DFT results

Q: What does r²SCAN give for RbAu2In3 (P-3m1)?
A: The shear modulus μ is 13 GPa and the Young's modulus is 34 GPa.

Q: What does r2SCAN+rVV10 give for CsGaSnTe4 (P4/n)?
A: The shear modulus μ is 5 GPa and the Young's modulus is 11 GPa.

Task: estimate the r2SCAN+rVV10 result for Zn3GeP2Se2 (#6).
Answer: shear modulus μ 39 GPa and Young's modulus 101 GPa

Task: estimate the r²SCAN result for AlLiGe2Si5As2 (#156).
Answer: shear modulus μ 35 GPa and Young's modulus 88 GPa

Q: What does r²SCAN give for Cs2YAuBi2 intermetallic (#72)?
A: The shear modulus μ is 6 GPa and the Young's modulus is 15 GPa.

Q: What does r²SCAN give for BeB2C2 (Pmmn)?
A: The shear modulus μ is 163 GPa and the Young's modulus is 386 GPa.

Task: estimate the r²SCAN result for RuOs intermetallic (#51).
Answer: shear modulus μ 244 GPa and Young's modulus 603 GPa

Task: estimate the r2SCAN+rVV10 result for the indium antimonide InSb (#55).
Answer: shear modulus μ 18 GPa and Young's modulus 45 GPa
Experiment gives InSb (F-43m) a shear modulus of 22.1 GPa (isotropic average of measured elastic constants). Experiment gives InSb (zincblende, F-43m) a Young's modulus of 61.9 GPa (isotropic polycrystal average).

Q: What does r²SCAN give for the calcium zirconium nitride CaZrN2 (#166)?
A: The shear modulus μ is 133 GPa and the Young's modulus is 319 GPa.

Task: estimate the r²SCAN result for MnNiSn (Cmcm).
Answer: shear modulus μ 41 GPa and Young's modulus 110 GPa

Task: estimate the r²SCAN result for Sc2Mo2C3 (C2/m).
Answer: shear modulus μ 118 GPa and Young's modulus 286 GPa

Q: What does r2SCAN+D4 give for GeSe (#36)?
A: The shear modulus μ is 14 GPa and the Young's modulus is 36 GPa.